Simulation summary

When HgS (phase not stated) is measured, the bulk modulus is 68.6 GPa. When zinc blende HgS is calculated with LDA, the compression modulus is 65 GPa.

When neutral V_P (site 1 of 2) in KYPt2P2 [Pmm2, orthorhombic] (24-atom host supercell) is calculated with PBE, the average outward breathing displacement of the defect's nearest neighbours is 0.357 Å and the maximum host-atom displacement is 0.571 Å.

Experimentally, the (110) surface of InP (F-43m) has an ionisation energy of 5.85 eV ((110) face, photoemission). We ran PBEsol+D3(BJ) on the (110) surface of zinc-blende InP [F-43m] (8.4 Å film) and found that its ionisation energy is 5.26 eV.

We ran PBEsol on Sb_Si (site 4 of 4) in SnGe7Si4 [P3m1, trigonal] (substituted fraction x = 1/12) and found that its cell parameter a is 4.045 Å, its c-axis lattice parameter is 19.72 Å, its ⟨d_NN⟩ (dopant site, 4-fold coordination) is 2.653 Å and its relative change in mean atomic volume is 2.190 %.

We ran PBEsol on the ordered Hf0.5Zr0.5O2(010) surface [Pc, monoclinic] (15.1 Å slab) and found that its surface energy per unit area is 1.90 J/m².

When Zn_Al (site 3 of 4) in ordered In0.2Al0.8P0.6As0.4 [Imm2, orthorhombic] (substituted fraction x = 1/12) is calculated with PET-OMAD-S+D3(BJ) (machine-learned potential), the ΔE_sub is 1.14 eV.

When neutral H_i in ε-GaSe (selenium-rich, 32 atoms/cell) is calculated with PBE+D3(BJ), the E_f is 1.37 eV.

We ran PBEsol on Si substituting for Ga in InGa2N3 [I-4m2] (under +2% of biaxial strain in the (001) plane (on the ordered crystal's own axes), 1 in 10) and found that its calculated largest energy gap near the Fermi level is 0.686 eV and its calculated ε(lowest unoccupied) − ε(highest occupied) is 0.000 eV.

We ran PBEsol on a (100) film of MnCoF4 (about 10 Å thick ({110} on the underlying tetragonal axes), with Cl for the outermost F) and found that its workfunction is 5.58 eV.

When Co3Ni2 [C2/m] is calculated with MEAM (force field), the lowest zone-center optical phonon frequency (negative if imaginary) is 201.1 1/cm.

As measured, SiC (P63mc) has a band gap of 3.3 eV (2H, indirect). When wurtzite SiC is calculated with r2SCAN, the calculated band gap is 2.69 eV.

Experiment gives Fe0.5Ni0.5 (alloy, Fm-3m) an ordered moment of 2.54 μB (single crystal, for Fe, 300 K, disordered, neutron scattering). When NiFe [P4/nmm, tetragonal] is calculated with PBE, the N(E) within ~0.2 eV of E_F is 0.888 states/eV per atom, the mean Fermi velocity ⟨v_F⟩ is 3.093 10⁵ m/s, the spin polarization P close to the Fermi level is -43.77 % and the largest local magnetic moment (spin contribution) is 2.528 Bohr magnetons.

In experiments on ZnTe (cubic, F-43m), the electron affinity is 3.53 eV (298 K). We ran HSE06@PBE on the (110) surface of ZnTe [F-43m] (8.5 Å film) and found that its CBM depth below vacuum is 2.87 eV.

We ran revPBE on CaAl2PbSi [P3m1, trigonal] and found that its N(E) within ~0.2 eV of E_F is 0.251 states/eV per atom.

When a two-dimensional structure of Bi2Te3 is calculated with PBE0@PBE, the calculated band gap is 2.01 eV.

When the alpha-quartz GeO2(0001) surface (9.6 Å slab) is calculated with PBE, the CBM depth below vacuum is 4.78 eV.